β-gallium selenide (space group P63/mmc, No. 194) was studied in r²SCAN+D4, where its calculated E_gap equals 1.5 eV. Experiment gives it a band gap of 2.0 eV. Within r²SCAN+rVV10, La2SiICl (space group C2/m, No. 12) is found to have a calculated E_gap of 0.0 eV. Ti2Ni3Pd3 (space group P63/mmc, No. 194) was studied in r2SCAN, where its calculated E_gap equals 0.0 eV. VO(AsO4) (vanadyl arsenate) (space group P4/n, No. 85) was studied in HSE06, where its calculated E_gap equals 3.7 eV. Within r²SCAN+rVV10, Li2Sr3Ge3 (space group Cmcm) is found to have a calculated E_gap of 0.0 eV. NaBaBi (space group P-62m) was studied in HSE06, where its calculated E_gap equals 0.9 eV. Within r²SCAN+rVV10, CuMo3S4 (space group P-1, No. 2) is found to have a calculated E_gap of 0.0 eV. CaPb2F6 (space group P-62m, No. 189) was studied in HSE06, where its calculated E_gap equals 4.1 eV. CsBa2SnS4Cl (space group I4/mcm) was studied in HSE06, where its calculated E_gap equals 3.4 eV. Experimentally, CsBa2SnS4Cl (α, monoclinic) has a band gap of 2.6 eV. Pt3BiP (space group P4mm, No. 99) was studied in PBEsol, where its calculated E_gap equals 0.0 eV. Within r2SCAN, NaCa2 (space group P-3m1, No. 164) is found to have a calculated E_gap of 0.0 eV. MgF2 (magnesium fluoride) (space group Pa-3, No. 205) was studied in HSE06, where its calculated E_gap equals 9.3 eV. In the lab, MgF2 (P42/mnm) shows an optical gap of 11.8 eV (single crystal). Within DD-RSH-CAM with spin-orbit coupling, SrLa4Ti4O15 (space group P3c1, No. 158) is found to have a calculated E_gap of 5.6 eV. When SrLa4Ti4O15 (P-3c1) is measured, the band gap is 3.82 eV (powder, diffuse reflectance onset). SrMg2MoN4 (space group I-42m, No. 121) was studied in HSE06, where its calculated E_gap equals 3.4 eV. CuBO2 (space group Cc, No. 9) was studied in HSE06, where its calculated E_gap equals 3.2 eV. Within HSE06, cubic perovskite cesium lead bromide is found to have a calculated E_gap of 2.1 eV. NaSi5BO12 (space group P21, No. 4) was studied in HSE06, where its calculated E_gap equals 7.3 eV. Within GW (G0W0 from r²SCAN), Rb2AgScF6 (space group R-3) (start: r²SCAN) is found to have a calculated E_gap of 6.9 eV. Bi5CuS8 (space group C2/m, No. 12) was studied in HSE06, where its calculated E_gap equals 0.5 eV. Within DD-RSH-CAM with spin-orbit coupling, In2Al2Si3O10 (space group Fdd2, No. 43) is found to have a calculated E_gap of 5.8 eV. Sr3Mg3CuTl2 (space group P-62m) was studied in r2SCAN, where its calculated E_gap equals 0.0 eV. Within r2SCAN, GaTiO3I (space group R-3) is found to have a calculated E_gap of 1.7 eV. Within r2SCAN, perovskite sodium uranate(V) is found to have a calculated E_gap of 1.6 eV. MgMoN2 (space group P63/mmc) was studied in HSE06, where its calculated E_gap equals 1.2 eV. PbI2 (space group Pnnm) was studied in DD-r²SCANH with spin-orbit coupling, where its calculated E_gap equals 2.3 eV. When PbI2 (P-3m1) is measured, the band gap is 2.55 eV. Within HSE06, YCuW2O8 (space group P2/c, No. 13) is found to have a calculated E_gap of 2.5 eV. MoTe4I (space group P-1, No. 2) was studied in HSE06 with spin-orbit coupling, where its calculated E_gap equals 0.9 eV. Within HSE06, RuOsGe3 (space group Pnc2, No. 30) is found to have a calculated E_gap of 1.1 eV. Cs2GeBr2F4 (space group I4/mmm, No. 139) was studied in HSE06, where its calculated E_gap equals 5.0 eV. GeP2 (germanium diphosphide) (space group Pa-3, No. 205) was studied in r2SCAN, where its calculated E_gap equals 0.0 eV. Within GW (G0W0 from r²SCAN), CsLi2PS4 (space group I-42m, No. 121) is found to have a calculated E_gap of 4.5 eV. Li2Tl2SiO4 (space group C2, No. 5) was studied in HSE06, where its calculated E_gap equals 3.7 eV.